Simulation summary

tetragonal Ru4FeAl3 intermetallic (P4/mmm), [001] axis strained uniaxially by -2.25%
functional: DFT (r2SCAN)
net magnetic moment μ: 0.0 Bohr magnetons per atom

Al (Pm-3n)
functional: DFT (r2SCAN)
V/N: 16 A^3/atom
experiment: Al (Fm-3m): volume = 16.60 Å³/atom (diffraction)

orthorhombic hafnium vanadium molybdenum germanide HfV3Mo2Ge4 (Amm2)
functional: DFT (r2SCAN)
theoretical density: 8.902 g cm⁻³
mean nearest-neighbour distance: 2.524 Å
cell parameter a: 3.443 Å
lattice parameter b: 9.270 Å
c: 9.512 Å
avg. NN distance at the V site (6 neighbors): 2.581 Å

rhombohedral In2Al5As6Bi (R3m)
functional: DFT (r2SCAN)
V/N: 25 A^3/atom

rhombohedral sulfur, (11-20)-plane biaxial strain: -2.25%
functional: HSE06+D3
remark: doubtful: two programs disagree under rev-vdW-DF2
c: 4.430 Å
experiment: unstrained S (rhombohedral, R-3): a = 10.9, c = 4.27 Å

Ca2Pd2Zn (Immm), +1.8% shear strain between [010] and [100]
functional: HSE12
calculated band gap: 0.0 eV

tetragonal LaPtAuAl2 intermetallic (P4/nmm)
functional: DFT (LDA)
calculated band gap: 0.0 eV

tetragonal lanthanum fluorosulfide (P4/nmm), (001)-plane biaxial strain: +1%
functional: DFT (LDA)
directionally averaged hole effective mass (harmonic mean): 1.039 mₑ
total energy per atom referenced to zero strain: 1.849 meV atom⁻¹
average in-plane stress (σxx + σyy)/2 (tensile > 0): 1.589 GPa